DFT results

Q: What does DFT-r2SCAN give for the (110) surface of zinc-blende SnC in F-43m (9.0 Å film, hydrogen-capped)?
A: The distance between the slab's top and bottom atomic planes, not counting H is 7.128 angstrom and the shortest distance between non-H atoms is 2.164 angstrom.

Task: estimate the DFT-PBE result for the (001) face of zirconium monogermanide (ZrGe) in Fm-3m, No. 225 (5.4 Å thick film).
Answer: near-Fermi-level density of states (DOS, window half-width ≈ 0.2 eV) 0.416 states/eV per atom

Q: What does DFT-PBEsol give for TaNbVN3 in P3m1, No. 156?
A: The near-Fermi-level density of states (DOS, window half-width ≈ 0.4 eV) is 0.148 states/eV per atom.

Task: estimate the DFT-PBE result for a Mg_Mn center (site 2 of 2) in Li2Mn3NbO8 in C2/m, No. 12 (1/6 substitution) (remark: doubtful).
Answer: lattice constant a 10.15 angstrom and unit-cell edge length c 6.103 angstrom

Task: estimate the MACE-MPA-0 (machine-learned potential) result for a Vac_As[0] center (6-fold site) in Ti2GaAs3 in P-6m2, No. 187 (24-atom supercell, elemental reference states) (remark: doubtful: it relaxed to a cell whose proportions differ from the given one's by over 8%).
Answer: formation enthalpy 3.05 eV

Task: estimate the r2SCAN+rVV10 result for a N_O center in calcite (calcium carbonate) (1/24 substitution).
Answer: computed widest gap in the density of states around EF 3.380 eV and computed energy of the lowest unoccupied state relative to the highest occupied state 2.297 eV

Task: estimate the DFT-PBE result for a neutral Ti interstitial in Ti8C5 in R-3m (26-atom cell, C-rich) (remark: doubtful: it includes the strain energy of another functional's geometry).
Answer: formation enthalpy 7.05 eV

Q: What does DFT (LDA) give for an YScInN3(010) slab in Imm2, No. 44 (4.7 Å thick film)?
A: The computed direct gap Eg,dir is 1.560 eV.

Task: estimate the DFT-r2SCAN result for LaOBiTe2 in P4/nmm.
Answer: average volume per atom 29.6 Å³/atom

Task: estimate the DFT (LDA) result for an isolated sheet of silicon phosphide (SiP).
Answer: VBM depth below vacuum 6.00 eV

Q: What does DFT-PBEsol give for a neutral C interstitial in ThAl3 in P63/mmc (24-atom cell)?
A: The near-Fermi-level density of states (DOS, window half-width ≈ 0.4 eV) is 0.490 states/eV per atom.

Q: What does RPBE give for Li4MgBi3 in I4/mmm, No. 139?
A: The highest Γ-point phonon frequency of the simulation cell is 255.3 cm-1.

Task: estimate the DFT (LDA) result for a FeSi-type cobalt monogermanide(001) slab (11.6 Å thick film) (remark: doubtful: it includes the strain energy of another functional's geometry).
Answer: surface energy σ 1.77 J m-2

Task: estimate the DFT (LDA) result for ordered In0.2Al0.8Sb in R3m, No. 160.
Answer: computed direct gap Eg,dir 0.798 eV

Q: What does DFT-PBE give for a (110)-cut slab of cerium monosulfide (CeS) (around 10 angstroms thick, outermost cerium swapped out for manganese) (remark: doubtful)?
A: The avg. NN distance rNN is 2.566 angstrom, the separation of the outermost nuclei along the surface normal is 7.875 angstrom and the shortest interatomic distance between a substituted site and the remainder of the film is 2.304 angstrom.

Task: estimate the DFT-r2SCAN result for BaSrTe4O12 in Amm2 (remark: doubtful: the cell and its end members may not have kept one structure).
Answer: mixing energy relative to BaTe2O6 and SrTe2O6 in the Cmcm structure 1.672 meV/atom

Q: What does DFT-PBE give for a KLaTi2O6(100) slab in I-42m, No. 121 (8.3 Å thick film)?
A: The VBM depth below vacuum is 5.93 eV.

Q: What does SevenNet-0 (machine-learned potential) give for ordered Ta0.5Nb0.5P in Pmm2, No. 25?
A: The Hill shear modulus is 70.38 GPa, the Hill-averaged Young's modulus is 188.3 GPa, the νH is 0.338, the longitudinal sound velocity vl (polycrystalline) is 5.752 km s⁻¹, the transverse sound velocity vt of the polycrystalline aggregate is 2.849 km s⁻¹ and the Debye temperature from elastic constants is 377.2 K.

Task: estimate the rev-vdW-DF2 result for a Vac_W[0] center (next to 6 Se) in ordered W0.75Mo0.25SeTe in P3m1, No. 156 (36-atom supercell, elemental reference states).
Answer: formation enthalpy 4.39 eV

Task: estimate the DFT-PBE result for a tetragonal rutile tin dioxide(101) slab (10.8 Å thick film).
Answer: surface energy σ 1.38 J m-2

Task: estimate the DFT-HSE06 result for a (11-20)-cut slab of cadmium silicon phosphide (CdSiP2) (approximately 8 Å thick, indexed in the ordered unit cell, with As on the outermost P sites).
Answer: VBM depth below vacuum 5.41 eV

Q: What does DFT-PBEsol give for Ag substituting for Si (site 1 of 2) in GeSi3O8 in Cmmm (1 in 12)?
A: The net magnetic moment of the simulation cell (spin only) is 0.999 μ_B and the maximum local spin moment is 0.382 μ_B.

Q: What does MACE-MPA-0 (machine-learned potential) give for a Li_i[0] center in GeSi2 in P3m1, No. 156 (24-atom supercell, Ge-rich conditions)?
A: The formation enthalpy is 0.15 eV.

When MoSSe (P3m1) is measured, the band gap is 1.96 eV (film, 1 layer, 13 K, scanning tunnelling spectroscopy).
Q: What does HSE06@PBE give for MoSSe in Cm?
A: The computed electronic band gap is 1.28 eV.